Computed values

MACE-MPA-0 (machine-learned potential) predicts that NiPtSi₂ (Pmn2₁) (+4.5% (010) biaxial strain, out-of-plane dimension fixed) has an energy relative to the unstrained cell of 51.62 meV/atom and a mean in-plane stress, positive in tension of 11.67 GPa.
rSCAN gives 3C-silicon carbide (F-43m) ((111) in-plane biaxial strain of +1%) an energy relative to the unstrained cell of 3.467 meV/atom and a mean in-plane stress, positive in tension of 5.990 GPa.
GGA-PBEsol gives a 2D sheet of tantalum disulfide (TaS₂) (remark: without LO-TO splitting) a top optical phonon of 375 cm⁻¹.
rigid-ion Morse (force field) gives ordered Zr₀.₅Ti₀.₅O₂ (Cmmm) ((001) in-plane biaxial strain of -1%) a volume of 11.5 Å³ per atom.
GGA-PBEsol gives Al₄TaTi (Imma) (uniaxial strain ∥ [010]: +3%) a longest distance from Al to its first shell of neighbours of 2.938 Å and a mean transverse strain of -0.817 %.
r²SCAN gives scandium tantalate (ScTaO₄) (P2₁/c) a computed band gap of 3.11 eV.
MACE-MPA-0 (machine-learned potential) predicts that MoNb₂Ru₉ (P4/mmm) (P = 4 GPa) has a volume of 14.7 Å³ per atom.
LDA gives ordered InGa₀.₅Al₀.₅O₃ (Cm) ((100) in-plane biaxial strain of -2.4%) (remark: doubtful) a hole mass (harmonic mean over directions) of 1.654 m_e.
GGA-PBE gives HfZr3Se8 (I-42m) a volume of 24.3 Å³ per atom.
GGA-PBE predicts that GeS2 (Pa-3) has a density of states within about 0.4 eV of the Fermi level of 0.455 states/eV per atom.
As measured, Mn3NZn (Pm-3m) has an ordered moment of 0.617 μB (cubic, for Mn, 4.2 K, Mn I site). GGA-PBE predicts that Mn₃NZn (Pm-3m) has a density of states within about 0.2 eV of the Fermi level of 0.766 states/eV per atom, a spin polarisation near the Fermi level of -17.77 % and a largest spin moment on one atom of 1.313 μB.
r2SCAN+rVV10 predicts that ordered VW₀.₅Mo₀.₅S₄ (P3m1) has a net moment of 0.16 μB per atom.
GGA-PBEsol predicts that CoNi₂Pd (Pmm2) has a net moment of 0.86 μB per atom.
r²SCAN gives Hf₂N₇Zr₅ (C2/m) (C2/m configuration, 48% heteroatomic pairs) a density of states within about 0.4 eV of the Fermi level of 0.311 states/eV per atom and an energy relative to the C2/m order with 38% unlike pairs of 1.432 meV/atom.
LDA gives ordered Ga₀.₈Al₀.₂As₀.₂Sb₀.₈ (Cm) a volume of 27.0 Å³ per atom.
MACE-MPA-0 (machine-learned potential) gives Ba₂O₆TeZn (Fm-3m) a volume of 14.2 Å³ per atom.
r²SCAN predicts that a 2D sheet of PtS₂Se₂Sn (in-plane uniaxial ε = +2%, ⊥ shortest lattice translation) has a hole mass (harmonic mean over directions) of 0.419 m_e, an energy relative to the unstrained cell of 3.697 meV/atom and a uniaxial stress, positive in tension of 1.552 N/m.
GGA-PBE gives tellurium (Te) (C2/m) (remark: doubtful: it relaxed to a cell whose proportions differ from the given one's by over 8%) a density of states within about 0.2 eV of the Fermi level of 0.442 states/eV per atom and a mean Fermi velocity of 7.055 10⁵ m/s.
GGA-PBEsol gives Br₂Cd₃Cl₂F₂ (Fmmm) (uniaxial strain ∥ [010]: -1%) a longest distance from F to its first shell of neighbours of 2.118 Å and a mean transverse strain of 0.257 %.
GGA-PBEsol gives CdK₂O₆Se₂ (R-3m) ((0001) in-plane biaxial strain of +1%) a computed smallest direct gap of 3.633 eV.
rSCAN gives dhcp aluminum (P = 6 GPa) a density of states within about 0.2 eV of the Fermi level of 0.350 states/eV per atom and a mean Fermi velocity of 13.62 10⁵ m/s.
Experiment gives BN (hexagonal (h-BN), P63/mmc) a smallest direct gap of 6.45 eV (film, doped, 300 K, photocurrent excitation spectroscopy). non-SCC DFTB (tight binding) gives wurtzite boron nitride (+2.4% (0001) biaxial strain, out-of-plane dimension fixed) a computed smallest direct gap of 8.154 eV.
r²SCAN gives WMoAl10 (P312) an energy of formation of -0.23 eV per atom.
CHGNet 0.3.0 (machine-learned potential) gives indium suboxide (In₂O) (Pn-3m) a volume of 22.8 Å³ per atom.
r²SCAN gives a 2D sheet of PtS₄Se₂Sn₂ (under an in-plane biaxial strain of -0.8%) an electron affinity of 4.82 eV.
GGA-PBE gives CoFe₂Ga (P4/mmm) an energy of formation of -0.12 eV per atom.
PBE+U gives GdIr4Ge12 (Im-3) an energy of formation of -0.20 eV per atom.
LAK predicts that ordered Ga₀.₇₅Al₀.₂₅N (P3m1) (uniaxial strain ∥ [0001]: +0.8%) has an energy relative to the unstrained cell of 0.777 meV/atom and a uniaxial stress, positive in tension of 2.943 GPa.
GGA-PBE predicts that CdFe₄Mn₂Pb (R-3m) (with the lattice vectors of Mn₂Fe₄CdGe) has a mean distance to the nearest neighbour of 2.523 Å and a mean distance from the Pb site to its 8 nearest neighbours of 2.567 Å.
PET-OMat-S (machine-learned potential) gives CoFeN₂ (P-4m2) ((001) in-plane biaxial strain of +0.8%) a lowest optical phonon at the zone centre (negative if imaginary) of 117.2 cm⁻¹.
GGA-PBE predicts that orthorhombic lanthanum tantalate has a computed band gap of 3.42 eV.
PET-OMat-S (machine-learned potential) predicts that Fe₃Lu₂Ru₃Si₄ (P2/m) has a lowest optical phonon at the zone centre (negative if imaginary) of -43.27 cm⁻¹.